Simulation summary

r²SCAN+rVV10 predicts that monoclinic IrTeSe₄ (C2/m) has an avg. Bader vol. (Ir) of 17.7 Å^3, an avg. Bader vol. (Te) of 22.6 Å^3 and an avg. Bader vol. (Se) of 24.4 Å^3. r²SCAN+rVV10 gives trigonal RbGaAl₂I₈ (P3̄) an electron occupation of the 4p subshell per rubidium atom of 6.0, a centre of gravity of the occupied Rb 4p states with respect to the top of the valence band of -10.95 eV, an electron occupation of the 4s subshell per gallium atom of 1.9, a centre of gravity of the occupied Ga 4s states with respect to the top of the valence band of -3.28 eV, an electron occupation of the 4p subshell per gallium atom of 1.1 and an electron occupation of the 3p subshell per aluminum atom of 1.8. r²SCAN predicts that orthorhombic BaAg₂Ga₆ (Immm) has an interband ε2 at 3 eV of 17 and an interband ε2 at 5 eV of 4.3. r²SCAN predicts that cubic MnNiPtGa (F4̄3m) has a local magnetic moment on Mn of 3.87 μB, a local magnetic moment on Ni of 0.57 μB and a local magnetic moment on Pt of 0.24 μB. r²SCAN gives cubic NiRhCuSn (F4̄3m) a local magnetic moment on Ni of 0.12 μB and a local magnetic moment on Rh of 0.08 μB. r²SCAN gives ReO3-type CaZrF₆ a bulk modulus B0 of 61 GPa. As measured, it has a bulk modulus of 37 GPa (300 K). r²SCAN predicts that tetragonal Ca₂Ag₃AuAl₄ (P4̄m2) has a CIE 1976 lightness of 87, an a* value of -2, a CIELAB yellow-blue coordinate b* of 6 and a CIELAB chroma C* of 6. r²SCAN predicts that monoclinic CsVO(SO₄)₂ (P2₁/c) has a dE_g/dP of 40.5 meV/GPa, a computed derivative of the band gap with respect to ln V of -0.97 eV, a computed logarithmic volume derivative of the minimum direct bandgap of -0.96 eV and a bulk modulus of elasticity of 23.9 GPa. r²SCAN gives monoclinic Ni₇Ir₃Si₄ (C2/m) a CIE 1976 lightness of 80, an a* value of 0.00, a CIELAB yellow-blue coordinate b* of 5 and a CIELAB chroma C* of 5. r²SCAN+rVV10 gives orthorhombic Y₄Sb₃Te (Pmmm) a Fermi-level density of states g(EF) in the presence of SOC of 0.25 per eV per atom. r²SCAN gives Ba5CaMg6 (Immm) a Ba 5d projected DOS at the Fermi level (states/eV per Ba atom) of 1.15 and a Ca 3d projected DOS at the Fermi level (states/eV per Ca atom) of 0.72. r²SCAN gives hexagonal PaRuP (P6̄m2) a nearest-neighbour Ru–P distance of 2.40 Å and a nearest-neighbour Pa–Ru distance of 3.00 Å. r²SCAN predicts that tetragonal HfCrGa₅ (P4/mmm) has a G-modulus of 51.4 GPa, a modulus of elasticity in tension of 131 GPa, a Poisson's ratio σ of 0.27, a ρ_calc of 8.22 g/cm^3, a bulk modulus of elasticity of 96.6 GPa and an A^U of 0.42. r²SCAN+U+rVV10 gives rhombohedral MnTeF₂ (R3̄m) an average Bader charge of Mn of 1.64 e, an average Bader charge of Te of 0.02 e and an average Bader charge of F of -0.83 e. r²SCAN gives tetragonal CuMg₂InS₄ (I4̄2m) a Pugh's ratio B/G of 2.83, a vl of 5.36 km s⁻¹, a transverse speed of sound of 2.63 km s⁻¹, an average sound velocity of 2.95 km s⁻¹, a Debye temp. of 314 K and a minimum lattice thermal conductivity of 0.75 W/(m K). r²SCAN gives Mg5In4Sn (P4/mmm) a Fermi-level density of states of 0.35 per eV per atom. r²SCAN+U shifted to the HSE06 gap gives trigonal BiNiNpO₆ (P3̄1c) a real part of the refractive index at 589 nm with the electric field perpendicular to c of 2.64 and a refractive index nc at 589 nm of 2.71. r²SCAN gives monoclinic La₃RuCu (C2/m) an interband ε2 at 0.5 eV of 71, an interband ε2 at 0.75 eV of 51, an interband ε2 at 1 eV of 42, an interband ε2 at 1.25 eV of 38, an interband ε2 at 1.5 eV of 31 and an interband ε2 at 2 eV of 24. r²SCAN+rVV10 predicts that monoclinic K₃NdPm₂Te₆ (C2/m) has an electron effective mass m* of 0.48 m_e. r²SCAN gives tetragonal TaNi₄ (I4/m) a bulk modulus of elasticity of 234 GPa. r²SCAN predicts that tetragonal TcAuAl₂ (P4/mmm) has a Fermi-level density of states of 0.21 per eV per atom. r²SCAN+U predicts that Mg2MnSnO6 (R3) has a Vzz at the Mn nucleus of -0.073 ×10²¹ V/m², an asymmetry parameter η of the Mn EFG tensor of 0.00, a Mn quadrupolar coupling constant CQ (absolute value) of 0.583 MHz, a highest nuclear quadrupole resonance frequency of manganese of 0.175 MHz, a Vzz at the Sn nucleus of 2.16 ×10²¹ V/m² and an asymmetry parameter η of the Sn EFG tensor of 0.00. r²SCAN gives rhombohedral Li₇RhO₆ (R3) a nearest-neighbour Li–O distance of 1.86 Å and a nearest-neighbour Rh–O distance of 1.96 Å. r²SCAN gives hexagonal Sc₃RhPt₂Ga₃ (P6̄2m) an unscreened plasma energy of the conduction electrons of 3.28 eV, a lowest plasmon energy of 14.57 eV, a solar absorptance of an opaque sample of 46 %, a T_lum (film thickness 10 nm) of 23 %, a hyperbolic bandwidth of 0.00 eV and an absorptive part ε2 of the interband dielectric function averaged from 800 to 2500 nm of 32.